NiGaO3 in R-3 by LDA -> D(E) averaged from about 0.2 eV below to about 0.2 eV above EF 0.434 states/eV per atom, spin polarization near the Fermi level 99.57 %, maximum local spin moment 0.729 μ_B
Mg2CdZn2Se5 in Imm2 by N12 -> electron effective mass m* 0.14 m₀
Y2CuGa in P4/mmm by r2SCAN -> D(E) averaged from about 0.4 eV below to about 0.4 eV above EF 0.615 states/eV per atom
zinc blende beryllium monoxide, (110) surface, film 13.4 angstroms in thickness by HSE06 -> calculated minimum direct band gap 7.421 eV [measured: bulk BeO (wurtzite, P63mc): band gap 10.6 eV]
In2Se in Cmcm, (001) surface, 9.0 Å film by LDA -> vacuum work function 4.2 eV
Co4NiCu in P3m1, (11-20) surface, film 7.4 angstroms in thickness by PBEsol -> total magnetic moment per atom 1.3 μB per atom
KCdAs in P4/nmm, (100) surface, film 6.8 angstroms in thickness by optB88-vdW -> valence band maximum below the vacuum level 3.4 eV
Ti3Pd3Ge2Si, (10-10) thin film, ~11 Å thick, indexed on the ordered crystal's axes, outermost Ge replaced by Pt by PBEsol -> D(E) averaged from about 0.2 eV below to about 0.2 eV above EF 1.119 states/eV per atom, spin polarization near the Fermi level 5.01 %, maximum local spin moment 0.184 μ_B
monoclinic gadolinium sesquioxide by DD-PBE0 -> calculated largest eigenvalue gap in the neighborhood of the Fermi level 5.432 eV, calculated occupied-unoccupied gap 5.432 eV, maximum local spin moment 6.918 μ_B [measured: optical gap 5.1 eV (roughly, at an unstated temperature, by electron energy-loss spectroscopy, on a thinned polycrystal)]
MnC2N2S2 in P-1, neutral S vacancy (V_S), 28 atoms/cell by DD-RSH-CAM -> calculated largest eigenvalue gap in the neighborhood of the Fermi level 5.083 eV, calculated occupied-unoccupied gap 5.083 eV, total spin moment ms of the cell 0.000 μ_B, maximum local spin moment 4.632 μ_B [measured: undoped MnC2N2S2 (C2/m): band gap 4.2 eV (powder, diffuse reflectance)]
Hf6NbC7 in R-3m, neutral C vacancy (V_C) (site 4 of 4), 42 atoms/cell by r2SCAN+rVV10 -> D(E) averaged from about 0.4 eV below to about 0.4 eV above EF 0.194 states/eV per atom
Zr3Pt2AuAl3 in P-62m, (10-10) surface, film 17.7 angstroms in thickness by rVV10 (remark: doubtful: it includes the strain energy of another functional's geometry) -> surface energy σ 2.0 J m-2
BaPbHfZrO6 in F-43m by GW (G₀W₀@HSE06) -> calculated Eg 4.1 eV
Y5SnSe4 in I4/m, (100) surface, film 9.2 angstroms in thickness by r2SCAN -> calculated Eg 0.0 eV
Ca3Pd7Ag2 in C2/m, neutral Pd vacancy (V_Pd) (6-fold site), 36 atoms/cell by PBEsol (remark: doubtful: it relaxed to a cell whose proportions differ from the given one's by over 8%) -> D(E) averaged from about 0.4 eV below to about 0.4 eV above EF 0.436 states/eV per atom
Nb12Al3Sn in Pmmm, neutral Al vacancy (V_Al) (site 1 of 2), 32 atoms/cell by HSE06 -> D(E) averaged from about 0.4 eV below to about 0.4 eV above EF 0.911 states/eV per atom
Pd2Au3Sn2 in C2/m, (100) surface, 9.2 Å film by PET-OMat-S (machine-learned potential) -> surface energy σ 0.8 J m-2
Ca2LaN2 in R-3m, (11-20) surface, film 5.5 angstroms in thickness by PBEsol -> D(E) averaged from about 0.2 eV below to about 0.2 eV above EF 0.329 states/eV per atom
Ta3TiVC5 in R3m, neutral vanadium vacancy (Vac_V), 40-atom supercell, elemental reference states by MACE-MPA-0 (machine-learned potential) -> formation energy 4.4 eV
ordered In0.875Al0.125N in P3m1 by B3PW91 -> calculated largest eigenvalue gap in the neighborhood of the Fermi level 1.296 eV, calculated occupied-unoccupied gap 1.296 eV
BaTaSe3 in P63/mmc, (10-10) surface, film 18.4 angstroms in thickness by vdW-DF-cx -> D(E) averaged from about 0.2 eV below to about 0.2 eV above EF 0.357 states/eV per atom
Ca2CdI6 in P-31m by r2SCAN+rVV10 (remark: doubtful) -> electron effective mass m* 0.44 m₀
Ca2LaIr in Pnma, (010) surface, film 14.4 angstroms in thickness by HSE06 (remark: doubtful: it includes the strain energy of another functional's geometry) -> surface energy σ 0.5 J m-2
GdAlO3 perovskite in Pnma, Ge substituting for Al, 1 in 8 by PBEsol -> a 5.309 Å, b lattice parameter 7.451 Å, c lattice constant 5.255 Å, average nearest-neighbor distance at the 6-coordinate dopant site 1.895 Å, relative change in volume per atom 0.819 %